DFT results

Formula, Symmetry, Case, Functional, Remark, Result, lab value
chalcopyrite zinc germanium diarsenide, -, -3% uniaxial strain along [001], PBE+D3(BJ), -, cell volume per atom 22.4 A^3/atom, unstrained ZnGeAs2 (I-42d): volume = 22.40 Å³/atom (diffraction)
diindium tritelluride (In2Te3), I4_1/amd, -, PET-OMat-S (machine-learned potential), doubtful: it includes the strain energy of another functional's geometry, energy difference ΔE with respect to the R-3m phase 85.88 meV/atom, -
spinel copper(II) aluminate, -, on the lattice of CuGa2O4, HSE06, -, maximum site-projected spin moment 0.632 μB, -
In2Si2O7, C2/m, -2.4% uniaxial strain along [100], PBE+D3, -, cell volume per atom 12.2 A^3/atom, "unstrained In2Si2O7 (C2/m): volume = 11.89 Å³/atom (300 K, diffraction)"